Computed values

formula; symmetry; system; method; result; experiment
Ba₂SrSO₆; Fm3̄m; -; optB88-vdW; lowest optical phonon at the zone centre (negative if imaginary) 118.6 cm⁻¹; -
HfCo₃; Pm3̄m; on the lattice of HfIr3; SCAN; net magnetic moment 0.74 μB/atom; unstrained HfCo3 (C15, Fd-3m): saturation moment per atom 0.09 μB
half-Heusler HfNiPb; -; -; HSE06; calculated band gap 0.30 eV; -
α-BeO; -; -2% biaxial strain in the (10-10) plane; PBEsol; "lowest optical phonon at the zone centre (negative if imaginary) 322.6 cm⁻¹; mean electronic relative permittivity 3.117; long-wavelength refractive index (mean over directions) 1.766"; "unstrained BeO (P63mc): electronic permittivity 3 (optical dielectric constant); unstrained BeO (hexagonal, P63mc): refractive index 1.72 (at 589 nm)"
AgCu5; P4/mmm; -; HSE06; bulk modulus 117 GPa; -
NaFeI₄; I4̄; -; r2SCAN50; largest spin moment on one atom 4.120 μB; -
Hg2Cd4SeTe5; P3m1; -; SOGGA; lowest optical phonon at the zone centre (negative if imaginary) 14.98 cm⁻¹; -
Li₇TaO₆; R3; -2.4% uniaxial strain along [0001]; r2SCAN50+SOC; calculated smallest direct gap 9.734 eV; -
Zr₃Sn; Cmcm; -; PBEsol; volume 21.5 Å³/atom; Zr3Sn (Pm-3n): volume 22.31 Å³/atom (diffraction)
Pb₂SnS₃; Immm; +0.5% biaxial strain in the (010) plane; BLYP; "energy relative to the unstrained cell 0.477 meV/atom; mean in-plane stress, positive in tension 0.572 GPa"; -
CaPb2SnTe4; P2/m; -; PET-OMat-S (machine-learned potential); lowest optical phonon at the zone centre (negative if imaginary) 12.03 cm⁻¹; -
NbCu₂Ag; P4/mmm; -; PBEsol; bulk modulus 156 GPa; -